Computed values

| Compound | Symmetry | Case | experiment | Theory | Remark | Result |
|---|---|---|---|---|---|---|
| CoAuNi2Ge4 | Pm | - | - | MACE-MPA-0 (machine-learned potential) | - | minimum optical phonon frequency ω_min at the Γ point (imaginary modes negative) 64.76 1/cm |
| scandium sesquitelluride | - | ultrathin sheet | - | PET-MAD-S 1.6 (machine-learned potential) | - | minimum optical phonon frequency ω_min at the Γ point (imaginary modes negative) 47.14 1/cm |
| CdZnGa4O8 | F-43m | - | - | PBEsol | - | B0 178 GPa |
| ilmenite-type LN | R-3 | - | - | PBE | doubtful | electron effective mass 2.60 m₀ |
| ZrBi2PbO6 | Pmm2 | - | - | r²SCAN | - | ρ 7.691 g cm⁻³; ⟨dNN⟩ 2.142 angstrom; a 3.726 angstrom; lattice constant b 7.888 angstrom; lattice constant c 5.967 angstrom; average distance from the Zr site to the atoms in its nearest-neighbour shell 1.876 angstrom |
| Ni5Co3Si8 | Pm | ε_[001] = -2%, uniaxial | - | GFN1-xTB (tight binding) | - | ΔE vs. the undeformed cell 1.875 meV/atom; uniaxial stress (+ tensile, − compressive) -2.186 GPa |
| GaYN2 | P3m1 | - | - | HSE06 | - | calculated lowest direct band-gap energy E_dir 2.162 eV |
| InSc2YN4 | R3m | -3.6% equibiaxial strain in (0001) | - | PBEsol | - | mh* (harmonic average over directions) 0.401 m₀; ΔE vs. the undeformed cell 46.52 meV/atom; mean in-plane normal stress in the tension-positive convention -17.55 GPa |
| Al2CoIr | P4/mmm | uniaxial [100] strain of +2.4%, laterally clamped | - | LDA | - | electronic density of states near the Fermi level (within about 0.2 eV) 0.380 states/eV per atom; ⟨vF⟩ 3.433 10⁵ m/s; max. atomic spin moment ms 0.000 Bohr magnetons |
| hcp nickel | - | ferromagnetic (11-20) planes stacked antiferromagnetically | Ni (Fm-3m): volume 10.94 Å³/atom (diffraction) | PBE | - | average volume per atom 10.8 Å3/atom |
| antiperovskite tetracobalt nitride | - | - | - | PBE | without LO-TO splitting | highest phonon wavenumber at q = 0 (without LO–TO splitting) 626 1/cm |
| BAl3As4 | Amm2 | +3% equibiaxial strain in (100) | - | GFN1-xTB (tight binding) | - | ΔE vs. the undeformed cell 16.29 meV/atom; mean in-plane normal stress in the tension-positive convention 4.289 GPa |